Simulation summary

formula & symmetry & method & remark & result & lab value \\
\hline
alpha-PbO2-type GeO2 & Pbcn & GGA-PBEsol & - & Debye temperature (elastic) 727.8 K & GeO2 (rutile, P42/mnm): Debye temperature = 773.3 K (293 K, from elastic constants, Hill average of single-crystal elastic constants, ultrasonic pulse) \\
TmFe2In & Fm-3m & GGA-PBEsol & - & Debye temperature (elastic) 250.9 K & - \\
Heusler AlMn₂V & - & r2SCAN meta-GGA & doubtful & Debye temperature (elastic) 522.2 K & - \\
CsCl-type AlNi & - & GGA-PBE & - & Debye temperature (elastic) 506.8 K & - \\
In2Ga3As5 & C2 & GGA-PBE & - & Debye temperature (elastic) 279.6 K & - \\
AlGaInN₃ & #9 & SevenNet-0+D3(BJ) (machine-learned potential) & - & Debye temperature (elastic) 549.1 K & - \\
TiW2 & I4/mmm & GGA-PBE & - & Debye temperature (elastic) 268.9 K & - \\
ordered Sn₀.₇₅Si₀.₂₅O₂ & #3 & GGA-PBEsol & - & Debye temperature (elastic) 574.1 K & - \\
chalcopyrite MgSiN₂ & #122 & r2SCAN meta-GGA & - & Debye temperature (elastic) 877.3 K & MgSiN2 (Pna21): Debye temperature = 900 K (polycrystal, from elastic constants) \\
CSi₂ & #119 & GGA-PBEsol & - & Debye temperature (elastic) 702.7 K & - \\
ordered Ta₀.₅Nb₀.₅N & #44 & GGA-PBE & - & Debye temperature (elastic) 684.8 K; hole effective mass m_h* harmonically averaged over directions 0.176 m_0 & - \\
MnHgS₂ & #8 & PET-OMat-S (machine-learned potential) & doubtful & Debye temperature (elastic) 196.1 K & - \\